Calculated properties

Crystal & Space group & observed & Method & Remark & Result \\
\hline
CoTa$_{2}$ & #140 & volume 15.49 Å³/atom (diffraction) & GGA-PBEsol & - & volume 15.1 Å3/atom \\
WCo & Pmma & - & LDA & doubtful: it includes the strain energy of another functional's geometry & ΔE$_{f}$ -0.03 eV per atom \\
LiEuTeH & #129 & - & HSE & - & net magnetization 1.75 μB/atom \\
Sc$_{2}$NAs & #166 & - & GGA-PBEsol & - & density of electronic states g(E) within roughly 0.4 eV on either side of the Fermi level 0.388 states/eV per atom \\